Computed values

1. tetragonal Li2MoTe4 [No. 121]: r2SCAN+rVV10 volume 32.6 Å³/atom
2. monoclinic AgCuSnTe3 [No. 11], [100] axis strained uniaxially by +0.8%: SevenNet-l3i5 (machine-learned potential) volume 27.2 Å³/atom
3. monoclinic Sr3Ca3Sn10 [No. 5]: r²SCAN volume 30.2 Å³/atom
4. rhombohedral B7As3Bi4 [No. 160]: r²SCAN volume 17.6 Å³/atom
5. 21H-silicon carbide [No. 156], -3% (0001) biaxial strain: PBEsol volume 9.8 Å³/atom; vs expt.: unstrained SiC (R3m): volume 10.33 Å³/atom (diffraction)
6. monoclinic Co3Ag4Cu [No. 10], +1.5% (001) biaxial strain: PET-OMat-S (machine-learned potential) volume 14.9 Å³/atom
7. trigonal Ca2TeF2 [No. 164], -1.5% (11-20) biaxial strain: LDA volume 19.3 Å³/atom
8. tetragonal MgTaCo4Ga2 [No. 123]: PBEsol volume 12.3 Å³/atom